DFT results

r2SCAN+rVV10 predicts that orthorhombic GdNiSi3 (gadolinium nickel silicide) (Cmmm) has a volume of 16.3 Å³ per atom.
r²SCAN predicts that orthorhombic AlTa2O6 (aluminum tantalum oxide) (Cmmm) (temperature: 300) has a lattice thermal conductivity in r2SCAN at 300 K in the best direction of 11.74 W/(m K), a mean lattice thermal conductivity with one isotope of each element at 300 K by the Boltzmann equation in r2SCAN of 10.98 W/(m K), a share of the heat-carrying phonons' scattering that is by four-phonon collisions at 300 K by the Boltzmann equation in r2SCAN of 6.9 %, a free path beyond which half of the heat is carried at 300 K by the Boltzmann equation in r2SCAN of 52.1 nm, a lattice thermal conductivity along a at 300 K by the Boltzmann equation in r2SCAN of 10.13 W/(m K) and a lattice thermal conductivity along b at 300 K by the Boltzmann equation in r2SCAN of 11.04 W/(m K).
r2SCAN+U predicts that tetragonal SrLaCoO4 (strontium lanthanum cobalt oxide) (I4mm) has a volume of 12.7 Å³ per atom.
phonons alone in PBEsol, with the spins held in order, at 300 K gives tetragonal Ta-Fe-Pt compound TaFePt6 (P4/mmm) a phonon-limited resistivity at 300 K of 20.11 μΩ cm and a phonon-limited mean free path of electrons at 300 K of 10.9 nm.
r2SCAN+U predicts that triclinic ZrWO4 (zirconium tungsten oxide) (P-1) (non-spin-polarized) has a formation energy of -2.77 eV per atom.
r²SCAN gives a (31-3) slab of monoclinic Al3BN4 (Cm) a surface energy of 1.86 J/m².
r²SCAN gives a (111) slab of double perovskite Gd2ZnTiO6 a surface energy of 1.23 J/m².
r2SCAN+rVV10 predicts that tetragonal Be2TeS (I-42d) has a density of 4.07 g/cm³, an energy above competing phases of 70 meV/atom and a cohesive energy of 4.11 eV/atom.
r2SCAN, with independent particles predicts that orthorhombic ScIrGe (scandium iridium germanide) (Pnma) has a film's extinction coefficient k at 365 nm of 2.38 and a film's refractive index n at 365 nm of 3.13.
the Boltzmann equation for a metal (r2SCAN, scaled by Ziman's formula, with PBEsol's spin-orbit correction) predicts that tetragonal Pt-Ag compound PtAg8 (I4/mmm) has a phonon-limited resistivity at 77 K by Ziman's formula of 0.66 μΩ cm.
r2SCAN+rVV10 gives ScPtGe (Pnma) a volume of 17.2 Å³ per atom.
HSE predicts that RbZn4P3 (P4/mmm) has a complexity factor of the holes in HSE06 of 3.4, a hole mass in HSE06, in the lightest direction of 0.50 mₑ, a hole mass in HSE06, in the heaviest direction of 9.40 mₑ, a least vertical distance from the holes' band to the next, near its edge, in HSE06 of 0.02 eV, an assured complexity factor of the holes in HSE06 of 3.4 and an assured density-of-states mass of the holes in HSE06 of 1.64 mₑ.
r²SCAN gives tetragonal Ru-Ir compound Ru5Ir4 (I4/mmm) a shear modulus of 239 GPa and a Young's modulus of 586 GPa.
As measured, SrMoO4 (I41/a) has a formation enthalpy of -1549 kJ/mol (298 K, Kubaschewski's thermochemical tables). HSE predicts that monoclinic strontium molybdate (C2/m) has a formation energy of -2.52 eV per atom.
AMSET without the carriers' screening of phonons (r2SCAN's bands fitted to HSE06's, with spin-orbit coupling) predicts that monoclinic CsSbS2 (P2_1/c) has a mobility of electrons at 600 K by AMSET of 4 cm²/(V s), a peak power factor with electrons at 600 K by AMSET of 2.9 μW/(cm K²), a Seebeck coefficient with 10¹⁹ electrons per cm³ at 600 K by AMSET of -412 μV/K, a peak figure of merit with electrons at 600 K for an assumed lattice of 0.16, a mobility of electrons at 600 K by AMSET along the second-best axis of 1 cm²/(V s) and a rate at which polar phonons scatter electrons in the pure crystal at 600 K of 643.7 per ps.
phonons at Γ and the response to a field (r2SCAN+rVV10) predicts that tetragonal Ga4SnSb2Se (I-42m) (temperature: 600, carriers: electrons, doping: 19) has a static permittivity, as AMSET was given it of 18.1 and a polar phonon's effective energy of 24 meV.
HSE06, on the structure from r2SCAN, of the electrons alone, at long wavelengths gives Sr2LuRuO6 (P21/c) a birefringence of 0.014 and a refractive index of 2.219.
r2SCAN+rVV10 predicts that a (110) slab of orthorhombic Sr5Sn2P6 (strontium tin phosphide) (Pbam) has a surface energy of 0.90 J/m².
r²SCAN gives monoclinic Mg3Ni2O4(O2) (C2/m) a bulk modulus of 169 GPa.
r²SCAN gives Ba4Nb2O9 (P-62m) a magnetic moment of 0.00 μB per atom.
r²SCAN predicts that monoclinic KVO2(SeO4)·H2O (P2_1/c) has a lattice thermal conductivity in its best direction at 300 K by the Boltzmann equation in r2SCAN of 1.77 W/(m K).
r²SCAN gives cubic palladium monosilicide (P2_13) a magnetic moment of 0.00 μB per atom.
r2SCAN+rVV10 predicts that orthorhombic Mg2HgTe3 (magnesium mercury telluride) (Imm2) has a calculated least direct gap of 1.68 eV.
As measured, Ag2CdGeS4 (Pna21) has a band gap of 2.32 eV (UV/vis/NIR diffuse reflectance). HSE predicts that tetragonal Ag2CdGeS4 (I-4) has a calculated band gap of 1.96 eV.